Computed values

When tin platinum selenide (SnPt2Se6) (C2/m) (uniaxial strain ε = -1% along [010]) is calculated with rev-vdW-DF2, the cell volume per atom is 23.4 Å³ per atom.
We ran PBEsol+DMFT on nickel oxide (NiO2) (I4_1/amd) and found that its theoretical energy gap is 0.00 eV.
When intermetallic CoPt (Amm2) is calculated with PET-OMat-S (machine-learned potential), the frequency of the lowest Γ-point optical mode (negative values denote imaginary frequencies) is 93.81 1/cm.
We ran HSE06 on iron zinc silicide (Fe5Zn4Si) (P4/mmm) and found that its magnetic moment is 1.26 μB per atom.
We ran GGA-PBEsol on WAlO4 (C2/m) (+2% biaxial strain in the (100) plane) (remark: doubtful) and found that its electron effective mass m* is 2.24 mₑ.
When In6GaAsP2Sb4 (Cm) is calculated with r²SCAN, the theoretical energy gap is 0.00 eV.
When BaSrGe2Se4 (P2/m) is calculated with GGA-PBEsol (remark: without LO-TO splitting), the maximum zone-center phonon frequency (no LO-TO splitting) is 162 1/cm.
When Hg2Zn2S3Te (R3m) (+1% biaxial strain in the (11-20) plane) is calculated with GGA-PBEsol, the theoretical energy gap is 0.00 eV.
We ran GGA-PBEsol on ordered CdS0.4Se0.6 (I4/mmm) (uniaxial strain ε = -3.6% along [001]) and found that its D(E) averaged from about 0.2 eV below to about 0.2 eV above E_F is 0.251 states/eV per atom, its strain energy is 11.03 meV/atom and its applied uniaxial stress (σ > 0 for tension) is -4.679 GPa.
When Rb2MnFeC6N6 (Fm-3m) (ε = +1% along [111], all other strain components zero) is calculated with r²SCAN, the D(E) averaged from about 0.4 eV below to about 0.4 eV above E_F is 0.258 states/eV per atom, the spin polarization near E_F is -99.98 %, the maximum local spin moment is 1.008 Bohr magnetons, the strain energy is 0.273 meV/atom and the applied uniaxial stress (σ > 0 for tension) is 0.836 GPa.
When Y3Te2Se2 (C2/m) is calculated with r²SCAN, the calculated density is 5.417 g cm⁻³, the mean nearest-neighbour distance is 2.936 Å, the cell parameter a is 13.73 Å, the unit-cell parameter b is 4.149 Å, the unit cell dimension c is 7.401 Å and the β (conventional cell) is 98.70 °.
When scandium sulfide (Sc2S3) (Fddd) (under biaxial strain of -1.2% in the (001) plane) is calculated with HSE06, the theoretical energy gap is 1.88 eV. Measurements on unstrained Sc2S3 (Fddd) find a band gap of 2.53 eV (powder, diffuse reflection spectroscopy).